Calculations on Mg4STe3 (P3m1) with PBEsol yield a formation energy per atom of -0.9 eV/atom.
Calculations on Ca2LaAgSe4 (Cmmm) with HSE06 (remark: doubtful) yield an effective mass of electrons of 0.52 m0.
With PET-OMat-S (machine-learned potential), we obtain for Co4PtPdNi2 (Cmmm) (at 10 GPa) a B0 of 205 GPa.
With HSE06, we obtain for EuMg5 (Cmmm) (remark: not the ground state) a density of states N(E) averaged over approximately EF ± 0.2 eV of 0.382 states/eV per atom, a spin polarization P close to the Fermi level of 1.52 %, a maximum local spin moment of 7.050 Bohr magnetons and an E − E(P6/mmm) of 46.26 meV atom⁻¹.
With PBEsol+DMFT, we obtain for Mo3Co3Cu (R3m) a largest local d moment surviving at long times in the paramagnet of 0.435 Bohr magnetons, a largest instantaneous d-shell moment m_inst of 1.756 Bohr magnetons and an effective mass enhancement of 1.563.
Calculations on BeCdZnSe3 (Imm2) (-2.4% uniaxial strain along [010]) with r2SCAN yield a strain energy per atom of 3.446 meV atom⁻¹ and a uniaxial stress σ (positive in tension) of -1.977 GPa.
Calculations on AgF2 (Cmce) with LDA yield a density of states N(E) averaged over approximately EF ± 0.2 eV of 0.587 states/eV per atom.
Calculations on Co4PtPd2Ni3 (P4mm) (at 5 GPa) with PBEsol yield a (V − V0)/V0 of -2.049 %.
Experimentally, GdCu2 (orthorhombic, distorted AlB2-type, Imma) has a = 4.32, b = 6.858, c = 7.33 Å (diffraction, on the paper's own axes). With PBEsol, we obtain for GdCu2 (Imma) (-1.5% biaxial strain in the (001) plane) an a-axis lattice constant of 4.215 Å, a lattice parameter b of 6.654 Å, a cell parameter along the c axis of 7.342 Å, a theoretical density of 9.173 g/cc, a mean nearest-neighbour (NN) spacing of 2.609 Å and a shortest Cu–neighbor distance in the first coordination shell of 2.455 Å.
Calculations on Rh2CoPtAl4 (R-3m) (+2% biaxial strain in the (0001) plane, other dimensions held) with PBEsol yield a magnetic moment per atom of 0.1 μB per atom.
Calculations on Zr6ZnBi2 (P-62m) with mBEEF yield a formation energy per atom of -0.4 eV/atom.
Experiment gives Pb3O4 (P42/mbc) a volume of 18.20 Å³/atom (293 K, diffraction). With r2SCAN, we obtain for red lead (Pb3O4) an atomic volume of 19 Å³/atom.
Calculations on EuNi2Ga (P6_3/mmc) with SevenNet-l3i5 (machine-learned potential) yield a formation energy per atom of -0.4 eV/atom.
Calculations on Pb2MnWO6 (C2/m) with PBEsol+SOC yield a maximum local spin moment of 4.360 Bohr magnetons and a magnitude of the largest atomic orbital magnetic moment of 0.017 Bohr magnetons.
Calculations on Rh2Al3 (P-3m1) with PBEsol yield a formation energy per atom of -0.8 eV/atom.
Calculations on MgMnCu2N (P4/mmm) with r2SCAN yield a density of states N(E) averaged over approximately EF ± 0.4 eV of 0.346 states/eV per atom and a maximum local spin moment of 3.140 Bohr magnetons.